First-principles data

We ran DFT (r2SCAN) on ZrSe in Cmcm and found that its cell volume per atom is 20.0 A^3/atom.

When Ca₃Zn in P4/mmm is calculated with DFT-LDA (remark: doubtful: it includes the strain energy of another functional's geometry), the enthalpy of formation is -0.01 eV per atom.

We ran AM05 on Ti₃Sb in Cmcm and found that its electronic DOS in a window of about ±0.4 eV centered on the Fermi energy is 1.141 states/eV per atom.

We ran DFT (r2SCAN) on delafossite CuGaO₂ in R3̄m and found that its enthalpy of formation is -1.51 eV per atom.

When TaOF₂ in P4/mmm is calculated with DFT (r2SCAN), the unit-cell edge length a is 4.074 Å, the cell parameter along the c axis is 3.857 Å, the crystallographic density D_x is 6.094 g/cc, the mean nearest-neighbor separation is 1.983 Å and the mean interatomic distance between tantalum and its 6 nearest neighbouring atoms is 2.001 Å.

We ran DFT (r2SCAN) on ScCo₂AlGa in Cmmm (1 + 1 superlattice) and found that its enthalpy of formation is -0.26 eV per atom.

We ran DFT (r2SCAN) on MoNi₃Pd₄ in P4̄m2 and found that its crystallographic density D_x is 10.85 g/cc, its mean nearest-neighbor separation is 2.638 Å, its unit-cell edge length a is 3.767 Å, its cell parameter along the c axis is 7.521 Å and its mean interatomic distance between palladium and its 12 nearest neighbouring atoms is 2.663 Å.

When ordered Rb₀.₅K₀.₅BaP in P4̄m2 (2 + 2 superlattice) is calculated with DFT (PBEsol), the cell volume per atom is 36.8 A^3/atom.

We ran DFT (r2SCAN) on YLuLa₆O₂ in P4/mmm (1 + 1 superlattice) and found that its enthalpy of formation is -1.23 eV per atom.

We ran SG4 on MgAsP in I212121 (1 + 1 superlattice) and found that its compression modulus is 41 GPa.

When Fe₂CuCo₂NiCdGa in Pmm2 (3 + 3 superlattice) is calculated with DFT (r2SCAN) (remark: doubtful: it includes the strain energy of another functional's geometry), the enthalpy of formation is 0.03 eV per atom.

We ran hybrid DFT (HSE06) on LiYbAg₂Sb₂ in P3̄m1 and found that its cell volume per atom is 22.7 A^3/atom.

We ran v2-sregTM on Ti₂NbMo₃ in C2/m and found that its electronic DOS in a window of about ±0.4 eV centered on the Fermi energy is 1.139 states/eV per atom.

When FePtNiCu in I4̄m2 is calculated with DFT (PBEsol), the enthalpy of formation is -0.13 eV per atom.

When CuPtCo₂O₄ in P2/m (1 + 1 superlattice) is calculated with DFT (PBEsol), the calculated E_gap is 0.00 eV.

We ran DFT (r2SCAN) on rock-salt KBr in Fm3̄m and found that its average high-frequency dielectric constant is 2.445, its static refractive index n(0) averaged over directions is 1.564 and its double refraction (n_e − n_o) is 0.000. In experiments on it, the electronic permittivity is 2.39 (298 K) and the refractive index is 1.54 (at 1550 nm).

We ran MACE-MPA-0 (machine-learned potential) on VPdIr₂Pt₂ in C2/m (1 + 1 superlattice) and found that its compression modulus is 267 GPa.

We ran HSE06+D3(BJ) on HfVSe₄ in P3̄m1 (1 + 1 superlattice) and found that its maximum local spin moment is 1.364 Bohr magnetons.

When Pb₃SeSI₂ in Cm (1 + 1 superlattice) is calculated with DFT (r2SCAN), the mean interatomic distance between sulfur and its 5 nearest neighbouring atoms is 2.933 Å and the mean interatomic distance between selenium and its 5 nearest neighbouring atoms is 3.012 Å.

We ran vdW-DF on a freestanding sheet of Ni₂AsSe₂ (two layers, turned 180°, Se over Se) and found that its calculated E_gap is 0.00 eV.

We ran PBEsol+DMFT on InCrFBrCl in Pmmm (3 + 3 superlattice) and found that its largest paramagnetic-state d-shell local moment at long times is 3.917 Bohr magnetons and its maximum short-time (τ = 0) d-shell moment is 3.953 Bohr magnetons.

We ran hybrid DFT (HSE06) on Cu3Au-type Pt₃Sn (remark: doubtful: it includes the strain energy of another functional's geometry) and found that its enthalpy of formation is -0.55 eV per atom. As measured, it has a formation enthalpy of -200 kJ/mol, or -0.52 eV per atom (give or take 0.022, at 298 K, by direct calorimetry).

We ran SOGGA on HfSnTe4 in P3m1 (2 + 2 superlattice) and found that its enthalpy of formation is -0.44 eV per atom.

When Cu3Au-type ZrIr₃ is calculated with BEEF-vdW, the calculated E_gap is 0.00 eV.

We ran AM05 on Y2AuPb in P21/m and found that its electronic DOS in a window of about ±0.4 eV centered on the Fermi energy is 0.803 states/eV per atom.

We ran hybrid DFT (HSE06) on HfFeZn₂Ag₂ in Imm2 (1 + 1 superlattice) and found that its calculated E_gap is 0.00 eV.

When TiMoMgC in P6₃mc is calculated with DFT-LDA (remark: doubtful: it includes the strain energy of another functional's geometry), the enthalpy of formation is -0.32 eV per atom.

We ran PET-OMat-S (machine-learned potential) on LaYC₄ in P4/nmm (2 + 2 superlattice) and found that its compression modulus is 99 GPa.

When ordered Hf₂OsAl₁.₅In₁.₅ in P3̄m1 (2 + 2 superlattice) is calculated with DFT (PBEsol), the electronic DOS in a window of about ±0.4 eV centered on the Fermi energy is 0.649 states/eV per atom, the G_Hill is 81.73 GPa, the E_Hill is 207.8 GPa, the ν_VRH is 0.271, the v_L (polycrystal) is 4.721 km/s and the transverse sound velocity v_t of the polycrystalline aggregate is 2.646 km/s.

We ran PET-OMat-S (machine-learned potential) on Ce₂NiZn₃ in Pmm2 and found that its cell volume per atom is 19.8 A^3/atom.

When Fe₃Ni₃C₂ in P321 (1 + 1 superlattice) is calculated with DFT (r2SCAN), the net magnetization is 0.93 μB/atom.

We ran DFT-LDA on ZrSeHBr in R3m (remark: doubtful: it includes the strain energy of another functional's geometry) and found that its enthalpy of formation is -1.38 eV per atom.